HfPt5Si (hafnium platinum silicide) [P4/mmm, #123]; r²SCAN; bulk elastic modulus 241 GPa
InGa2P3 [Cc], (33-1) surface; r²SCAN; surface formation energy 0.83 J/m2
CaTa11N12 [R32], (10-11) surface; r²SCAN; surface formation energy 2.45 J/m2
Ag16In8Al8Se31S [P1, #1]; HSEsol; heat of formation -0.64 eV atom⁻¹
AgBe16Sn15As32 [P-4]; r²SCAN; shear elastic modulus 38 GPa; Young's modulus 96 GPa
Sc3AlO (scandium aluminum oxide) [Pm-3m, #221], (110) face; r²SCAN; electron work function 2.82 eV
CdBeTe2 (cadmium beryllium telluride) [Pna21, #33], cadmium-site lithium; the study of a defect (r2SCAN+rVV10, against HSE06's band edges); defect formation energy E_f (E_F at midgap, most favorable chemical potentials) -0.43 eV
ZrOsSi (zirconium osmium silicide) [Pnma, #62]; r²SCAN; mean atomic volume 16.2 A^3/atom
RbZn4P3 (rubidium zinc phosphide) [R-3m, #166]; HSE; calculated band-gap energy 1.14 eV
Ag3BiTe4 [I-42m]; r2SCAN+rVV10; mean atomic volume 33.3 A^3/atom
HfPt5Al intermetallic [P4/mmm, #123]; r²SCAN; shear elastic modulus 96 GPa; Young's modulus 250 GPa
stillwellite-type CaBPO5; r²SCAN; shear elastic modulus 60 GPa; Young's modulus 151 GPa
BeO [P42/mnm]; HSE; calculated minimum vertical gap between the valence and conduction bands 9.17 eV [experimental value: BeO (wurtzite, P63mc): band gap 10.6 eV]
TaMoN (tantalum molybdenum nitride) [P4/nmm, #129]; GGA-PBEsol; heat of formation -0.90 eV atom⁻¹
hollandite-type BaRu6O12; r²SCAN; net magnetic moment μ 0.00 μ_B/atom
312 MAX phase Ti3GeC2, face: (0 0 1), rich: C; r²SCAN; (001) surface energy γ for the lowest-energy termination at the carbon-rich limit 1.91 J/m2; (001) work function (most stable termination, C-rich limit) 5.55 eV
SnGe3 (tin germanide) [P-4m2, #115], isolated Mo solute atom; r²SCAN; solution energy of Mo relative to its pure element 2.20 eV; dissolution energy of molybdenum at saturation 2.64 eV; relaxation volume of the Mo solute 2.0 Å3
Ca2HfO4 (calcium hafnium oxide) [Pbam, #55]; r²SCAN; volumetric mass density 5.85 g cm⁻³; E_hull (compound itself excluded from the hull) 3 meV/atom; cohesive energy of the solid 6.67 eV atom⁻¹
NaLaPb2 intermetallic [P4/mmm, #123], (111) face; LDA; electron work function 3.51 eV
Gd2Ru3Al intermetallic [R-3m, #166]; r²SCAN; heat of formation -0.45 eV atom⁻¹
Sc4FeGa12 intermetallic [Im-3m, #229]; r²SCAN; maximum magnetic moment on an individual atom 2.02 Bohr magnetons; net magnetization 0.07 T; magnitude of the spin polarization at the Fermi level 38 %; energy change from FM to the most stable non-FM ordering 29 meV per magnetic atom
Pt3SnBi5 [P2/m], (013) surface; r²SCAN; electron work function 4.46 eV
Mn3CoRu9 [P1]; r²SCAN; maximum magnetic moment on an individual atom 3.55 Bohr magnetons; net magnetization 0.00 T; magnitude of the spin polarization at the Fermi level 0.00 %; energy change from FM to the most stable non-FM ordering -107 meV per magnetic atom
Bi2FeGaO6 [R3]; r²SCAN; maximum magnetic moment on an individual atom 3.83 Bohr magnetons; net magnetization 0.00 T; energy change from FM to the most stable non-FM ordering -25 meV per magnetic atom
K2PbCr2O8 (potassium lead chromium oxide) [R-3m, #166], (11-20) face, against: GaAs; band alignment (HSE06, as a correction to r2SCAN+rVV10) (remark: the crystal distorts in a learned potential); E_CBM − E_CBM(GaAs) at the HSE06 level -0.53 eV; HSE06 hole injection barrier from GaAs 2.71 eV; minimum band offset relative to GaAs (HSE06) -0.53 eV
Hg7Cd24GeSe32 [P-43m, #215], non-spin-polarized; r2SCAN+rVV10; heat of formation -0.59 eV atom⁻¹
AgGaSnSe4 (silver gallium tin selenide) [I-4, #82], (213) face; r2SCAN+rVV10; surface formation energy 0.62 J/m2
ZnBe2Se3 (zinc beryllium selenide) [Cc, #9]; an optimally tuned hybrid (PBE-based, with a spin-orbit correction); calculated difference between the minimum direct gap and the fundamental gap with the optimally tuned hybrid functional 0.44 eV
HfTi3C4 (hafnium titanium carbide) [C2/m, #12]; r²SCAN; net magnetic moment μ 0.00 μ_B/atom
colquiriite LiCaAlF6; PBE0; calculated band-gap energy 10.89 eV [experimental value: band gap 12.65 eV (single crystal, synchrotron VUV reflection and luminescence excitation spectra)]
Li3CuO3 (lithium copper oxide) [P42/mnm, #136]; r²SCAN; mean atomic volume 9.5 A^3/atom
L21 Au2ZrIn, compare: mixture; GGA-PBEsol; PBEsol equilibrium volume 18.95 A^3/atom; PBEsol formation energy -0.507 eV atom⁻¹ [experimental value: volume 19.05 Å³/atom (diffraction)]